We ran LDA on an ultrathin sheet of Cu1 O2 Sn1 (P4mm, #99) (layer number N = 1) (remark: doubtful) and found that its electron work function is 5.3 eV.
When selenium replacing nitrogen (site 5 of 5) in ordered Hf0.25Zr0.75N (P-1, #2) (1 out of 16) is calculated with SevenNet-l3i5 (machine-learned potential), the substitutional energy is 3.4 eV.
When an ultrathin sheet of Bi1 Sb1 Se2 Te1 (R-3m, #166) (2-layer) is calculated with TPSS, the calculated band-gap energy is 0.7 eV. Measurements on bulk Bi1 Sb1 Se2 Te1 (alloy, R-3m) find a band gap of 0.16 eV (300 K, onset of infrared transmittance).
We ran PBE on Al1 In5 Sb6 (Pmm2, #25) and found that its calculated energy of the lowest unoccupied state relative to the highest occupied state is 0.039 eV.
When Pd substituting for Li in LiOH (P4/nmm) (under -1% of biaxial strain in the (001) plane, 1 in 8) is calculated with PBE+D3(BJ), the lattice parameter along the a axis is 3.471 angstrom, the unit-cell edge length c is 3.931 angstrom, the average of the 4 shortest interatomic distances from the doping site is 2.177 angstrom and the relative change in volume per atom is -4.286 %.
When neutral antisite platinum on the germanium sublattice in ordered Pt2Ge0.5Si0.5 (C2/m, #12) (cell size N_atoms = 24) is calculated with r2SCAN, the mean outward relaxation of the nearest neighbours around the defect is 0.081 angstrom and the maximum host-atom displacement Δr_max is 0.109 angstrom.
We ran LDA on the Ni1 Pd1(10-10) surface (R-3m, #166) (5.4 Å slab) and found that its net magnetic moment μ is 0.6 μB per atom.
We ran PBE on the orthorhombic SrHfO3(001) surface (Pnma, #62) (11.5 Å slab) and found that its calculated direct band gap is 3.813 eV. When SrHfO3 (Pnma) is measured, the band gap is 6.1 eV (film, spectroscopic ellipsometry).
We ran rev-vdW-DF2 on PbSe (I4/mmm) and found that its cell volume per atom is 29 A^3/atom. Measurements on PbSe (Fm-3m) find a volume of 28.45 Å³/atom (120 K, diffraction).
We ran PBEsol on a neutral vacancy on the zinc sublattice (site 2 of 2) in Cd1 Hg1 S4 Zn2 (P3m1, #156) (32 atoms per supercell, pure elements as reference) and found that its ΔEf is 3.8 eV.
We ran HSE06@PBE on a neutral bromine interstitial in Br1 Rb1 (P4/mmm, #123) (+1% biaxial strain in the (001) plane, 32-atom supercell) and found that its calculated maximum bandgap in the neighbourhood of the Fermi energy is 2.619 eV, its calculated energy of the lowest unoccupied state relative to the highest occupied state is 1.209 eV, its cell spin magnetic moment is 1 μ_B and its max. atomic spin moment ms is 0.295 μ_B. As measured, undoped Br1 Rb1 (Fm-3m) has a band gap of 7.7 eV (single crystal).
When the Li1 P5(100) surface (Pna2_1, #33) (5.3 Å slab) is calculated with PET-OMAD-S (machine-learned potential), the surface formation energy is 0.7 J/m2.
We ran PBE on a neutral vacancy on the magnesium sublattice in Mg1 Se1 Sr1 Te1 (R3m, #160) (cell size N_atoms = 28) and found that its mean outward relaxation of the nearest neighbours around the defect is 0.169 angstrom and its maximum host-atom displacement Δr_max is 0.241 angstrom.
When the Ni1 Pd1 Si1(10-10) surface (P-62m, #189) (21.3 Å slab) is calculated with CHGNet 0.3.0 (machine-learned potential), the surface formation energy is 1.0 J/m2.
When neutral antisite palladium on the manganese sublattice in Fe1 Mn1 Pd6 (Fm-3m, #225) (cell size N_atoms = 32) is calculated with PBE, the DOS within ~0.4 eV of EF is 0.970 states/eV per atom, the spin polarisation in the vicinity of the Fermi level is -30.13 %, the cell spin magnetic moment is 32.7 μ_B and the max. atomic spin moment ms is 3.904 μ_B.
We ran PBEsol on C1 Li2 O3 (C2/m, #12) and found that its average distance between Li and its 6 nearest neighbours is 2.180 angstrom.
We ran r²SCAN+D3(BJ) on NbMo2WSe8 (Pmm2) and found that its ΔEf is -0.8 eV per atom.
When the Al1 Cu2 In1 O4(010) surface (C2/m, #12) (6.1 Å slab) is calculated with PBEsol, the mean nearest-neighbour (NN) spacing is 1.857 angstrom, the film thickness (nucleus to nucleus) is 4.739 angstrom and the minimum interatomic distance is 1.765 angstrom.
We ran PBEsol on the Ge6 Hf1 Ta2(001) surface (C222, #21) (13.7 Å slab) and found that its surface formation energy is 2.2 J/m2.
When GaAlNP (Pmm2) is calculated with PBEsol (remark: doubtful), the DOS within ~0.4 eV of EF is 0.054 states/eV per atom.
We ran PW91 on the orthorhombic NiSi(010) surface (Pnma, #62) (10.2 Å slab) (remark: doubtful: it includes the strain energy of another functional's geometry) and found that its surface formation energy is 1.8 J/m2.
We ran PBEsol on a (11-20)-oriented film of ordered InP0.5As0.5 (thickness ≈ 10 Å, indexed as {110} in the underlying cubic cell, Sb substituted for the outermost In) and found that its mean nearest-neighbour (NN) spacing is 2.669 angstrom, its vertical distance between the top and bottom atoms is 7.893 angstrom and its substituent–host NN distance in the slab is 2.597 angstrom.
We ran HSE06@PBE on a neutral vacancy on the oxygen sublattice in beta-cristobalite SiO2 (I-42d, #122) (cell size N_atoms = 24) and found that its calculated maximum bandgap in the neighbourhood of the Fermi energy is 6.918 eV and its calculated energy of the lowest unoccupied state relative to the highest occupied state is 6.918 eV. Experiment gives undoped SiO2 (phase not stated) a band gap of 9.0 eV (300 K).
We ran PBE on the O4 Si1 Ti1(110) surface (I4_1md, #109) (6.6 Å slab) and found that its surface formation energy is 0.6 J/m2.
We ran PBE on the C1b MnCoSb(110) surface (6.2 Å slab) and found that its DOS within ~0.2 eV of EF is 0.892 states/eV per atom, its spin polarisation in the vicinity of the Fermi level is 1.37 % and its max. atomic spin moment ms is 3.499 μ_B.
When ordered Sn0.5Si0.5O2 (Cc, #9) is calculated with SCAN (remark: doubtful: it includes the strain energy of another functional's geometry), the ΔEf is -2.2 eV per atom.
When osmium replacing ruthenium in Li1 N1 Ru1 (P6_3mc, #186) (ε_biaxial = +1.6%, strain plane (0001) in the ordered-cell basis, doping level 1/8) is calculated with PBE0@PBE (remark: doubtful: the step to a band edge, which was taken from another method's bands, may not hold here), the calculated maximum bandgap in the neighbourhood of the Fermi energy is 1.383 eV and the calculated energy of the lowest unoccupied state relative to the highest occupied state is 1.383 eV.
We ran MACE-MPA-0 (machine-learned potential) on Nb2 O8 Ta1 Ti1 (Pmmm, #47) (remark: doubtful: the cell and its end members may not have kept one structure) and found that its mixing enthalpy with respect to Pmmm TaNb3O8 and Pmmm TaTi3O8 is 10.35 meV atom⁻¹.
We ran PET-OMat-S (machine-learned potential) on the ordered HgS0.6Se0.4(11-20) surface (R3m, #160) (4.2 Å slab) and found that its surface formation energy is 0.1 J/m2.
We ran PBE+D3(BJ) on arsenic replacing selenium in C1 La1 Li3 Se1 (Cm, #8) (1 out of 4) (remark: doubtful) and found that its cell spin magnetic moment is 0.006 μ_B and its max. atomic spin moment ms is 0.002 μ_B.
When a (11-20)-oriented film of Cd1 S1 (thickness ~8 Å, Te replacing the outermost S atoms) is calculated with HSE03, the electron affinity is 3.6 eV.
When the Al1 As1 Ga2 Sb2(010) surface (Imm2, #44) (8.5 Å slab) is calculated with LAK, the ionization energy is 4.8 eV.